Task: estimate the rev-vdW-DF2 result for rhombohedral VBiAs2 (R3m).
Answer: average volume per atom 20.8 Å³ per atom

Task: estimate the r2SCAN+rVV10 result for hexagonal VNb3Te8 (P-6m2).
Answer: formation energy -0.51 eV per atom

Q: What does HSE12 give for tetragonal Sn2Mn2Ba (I4/mmm)?
A: The average volume per atom is 27.6 Å³ per atom.

Q: What does PBEsol give for orthorhombic RhLi2O3 (Immm) (on the lattice of Li2TaO3)?
A: The density of states N(E) averaged over approximately EF ± 0.2 eV is 0.661 states/eV per atom.

Q: What does PBEsol give for monoclinic TaLaO4?
A: The average volume per atom is 13.4 Å³ per atom.
As measured, TaLaO4 (P21/c) has a volume of 13.59 Å³/atom (diffraction).

Task: estimate the r2SCAN result for TiTaCu5Pt (Pmm2).
Answer: average volume per atom 13.6 Å³ per atom

Q: What does PBEsol give for a 2D sheet of CuCl2 (-2.4% uniaxial strain in its plane, at right angles to a shortest lattice vector) (remark: doubtful: a missing or small moment may come from starting with too little spin, or none)?
A: The density of states N(E) averaged over approximately EF ± 0.2 eV is 1.083 states/eV per atom.

Task: estimate the HSE06 result for rhombohedral W2Ca6N6O (R-3) (at 3 GPa).
Answer: photon energy at which the absorption coefficient reaches 10 μm⁻¹ 2.497 eV, reflectivity at 589 nm 21.88 %, real part of the complex refractive index at 589 nm 2.758, 589 nm extinction coefficient 0.000, real part of the complex refractive index at 193 nm 2.288 and 193 nm extinction coefficient 1.450